Simulation summary

Task: estimate the WC result for In3SbP2 (I-4m2) (-1% biaxial strain in the (110) plane) (remark: without LO-TO splitting).
Answer: top optical phonon 304 cm⁻¹
Experimentally, In3SbP2 (alloy, F-43m) has a highest zone-centre phonon of 295 cm⁻¹ (film, room-temperature Raman scattering).

Task: estimate the DFT (PBE) result for GePb3C3Sn (Pm, no. 6) (+2% biaxial strain in the (100) plane).
Answer: density of states within about 0.2 eV of the Fermi level 0.223 states/eV per atom, energy relative to the unstrained cell 7.240 meV/atom and mean in-plane stress, positive in tension 2.525 GPa

Task: estimate the SevenNet-0+D3(BJ) (machine-learned potential) result for MgHg3O4 (Pm).
Answer: energy of formation -0.86 eV per atom

Task: estimate the DFT-LDA result for CoNiO2 (P2/m).
Answer: largest spin moment on one atom 2.229 μB

Task: estimate the PBEsol0 result for antimony trisulfide (R-3m, no. 166).
Answer: theoretical smallest direct gap 1.112 eV
As measured, Sb2S3 (Pnma) has a smallest direct gap of 1.72 eV (single crystal, direct, optical absorption).

Q: What does DFT-LDA give for Al2PtCo2Ni (P-4m2, no. 115)?
A: The density of states within about 0.4 eV of the Fermi level is 1.190 states/eV per atom, the spin polarisation near the Fermi level is -61.52 % and the largest spin moment on one atom is 1.703 μB.

Q: What does DFT-LDA give for Pb2OSe (P-4m2)?
A: The volume is 22.9 Å³ per atom.

Q: What does DFT-LDA give for ZnMnTe2 (R3m, no. 160) (remark: not the ground state)?
A: The energy of formation is 0.03 eV per atom.

Q: What does PBE+D3(BJ) give for SnSSe (Cm, no. 8) (+2% biaxial strain in the (001) plane)?
A: The theoretical band gap is 0.64 eV.
In the lab, SnSSe (alloy, P-3m1) shows a band gap of 1.59 eV (nanostructure, diffuse reflectance).

Q: What does rigid-ion Morse (force field) give for ZnCa2O3 (Immm, no. 71)?
A: The shear modulus (Hill average) is 65.41 GPa and the Young's modulus (Hill average) is 167.7 GPa.

Task: estimate the r2SCAN+D4 result for antifluorite dimagnesium carbide (-1.2% uniaxial strain along [001]) (remark: doubtful).
Answer: mean electron mass 0.27 electron masses

Task: estimate the DFT (PBEsol) result for Ge3SiO8 (C2/m) (+1.5% uniaxial strain along [100]).
Answer: hole mass (harmonic mean over directions) 1.329 m_e, energy relative to the unstrained cell 1.282 meV/atom and uniaxial stress, positive in tension 3.102 GPa

Task: estimate the PBE+D3(BJ) result for LaZrBr2 (R3m) (-0.5% biaxial strain in the (0001) plane).
Answer: volume 28.6 Å³ per atom

Q: What does PET-OMat-S (machine-learned potential) give for CuLi3B4C4 (P2/m, no. 10) (-1.5% uniaxial strain along [001])?
A: The volume is 7.9 Å³ per atom.

Task: estimate the PET-MAD-S 1.6 (machine-learned potential) result for WVNbS8 (Cm, no. 8).
Answer: volume 28.5 Å³ per atom

Task: estimate the HSE06 hybrid DFT result for CaSrPBr (P4/mmm, no. 123).
Answer: theoretical band gap 0.55 eV

Q: What does r2SCAN meta-GGA give for Al2GaAsSb2 (P3m1, no. 156) (-1.5% biaxial strain in the (0001) plane)?
A: The volume is 26.3 Å³ per atom.

Q: What does DFT (PBEsol) give for BiLi2SbO6 (R3, no. 146)?
A: The mean electron mass is 0.45 electron masses.

Task: estimate the MACE-MPA-0 (machine-learned potential) result for HfMoN2 (P-6m2) (remark: doubtful: it relaxed to a cell whose proportions differ from the given one's by over 8%).
Answer: shear modulus (Hill average) 84.16 GPa, Young's modulus (Hill average) 222.6 GPa, elastic constant C11 389.6 GPa, elastic constant C12 209.2 GPa, elastic constant C13 148.1 GPa and elastic constant C33 215.2 GPa

Q: What does DFT (PBEsol) give for Au6CdZrSe6 (R3) (+0.75% biaxial strain in the (0001) plane)?
A: The energy relative to the unstrained cell is 0.138 meV/atom and the mean in-plane stress, positive in tension is 0.199 GPa.

Q: What does PET-OMat-S (machine-learned potential) give for NbFePb2O6 (P4/mmm, no. 123) (-0.75% biaxial strain in the (100) plane)?
A: The energy relative to the unstrained cell is 1.361 meV/atom and the mean in-plane stress, positive in tension is -2.233 GPa.

Task: estimate the DFT (PBE) result for AgCoAs4 (P21/c, no. 14).
Answer: volume 18.1 Å³ per atom

Task: estimate the r2SCAN meta-GGA result for L12 AuCu3 (Pm-3m).
Answer: lowest optical phonon at the zone centre (negative if imaginary) 125.7 cm⁻¹

Q: What does DFT (PBEsol) give for neodymium manganite (Pm-3m, no. 221) (remark: not the ground state)?
A: The volume is 10.9 Å³ per atom.
In the lab, NdMnO3 (Pnma) shows a volume of 11.90 Å³/atom (diffraction).

Q: What does SevenNet-l3i5 (machine-learned potential) give for Sn2ZrSr3O9 (P-3m1, no. 164)?
A: The energy of formation is -2.53 eV per atom.

Q: What does DFT (PBE) give for Sn3Si5 (C2/c, no. 15)?
A: The shortest distance from Si to its first shell of neighbours is 2.360 Å and the longest distance from Si to its first shell of neighbours is 2.668 Å.

Q: What does rVV10 give for InTlAsBr (Fmmm, no. 69) (-1% biaxial strain in the (100) plane) (remark: doubtful: it includes the strain energy of another functional's geometry)?
A: The energy relative to the unstrained cell is 5.647 meV/atom.

Q: What does revTPSS give for a sheet of arsenic (+1% uniaxial strain in its plane, at right angles to a shortest lattice vector)?
A: The hole mass (harmonic mean over directions) is 0.121 m_e, the energy relative to the unstrained cell is 0.142 meV/atom and the uniaxial stress, positive in tension is 0.120 N/m.

Task: estimate the DFT (PBEsol) result for Ti4CN3 (C2/m, no. 12) (-2% biaxial strain in the (010) plane).
Answer: density of states within about 0.2 eV of the Fermi level 0.361 states/eV per atom

Task: estimate the LDA (VWN) result for chromium sulfide bromide (Pmmn, no. 59) (-0.8% uniaxial strain along [001]).
Answer: net moment 1.00 μB per atom
Experimentally, unstrained CrSBr (orthorhombic layered van der Waals, Pmmn) has a saturation moment per atom of 0.9167 μB (single crystal, in a saturating field, magnetization).

Q: What does DFT-LDA give for Ni2PtPdO4 (C2/m, no. 12) (-1.2% biaxial strain in the (100) plane)?
A: The lattice constant a is 11.99 Å, the lattice constant b is 2.778 Å, the lattice constant c is 4.842 Å, the density is 10.03 g/cm³, the mean distance to the nearest neighbour is 1.912 Å and the shortest distance from Pd to its first shell of neighbours is 1.972 Å.

Task: estimate the PET-OMat-S (machine-learned potential) result for Li6CoAs2 (P-62m).
Answer: elastic constant C44 5.18 GPa and Poisson's ratio (Hill average) 0.315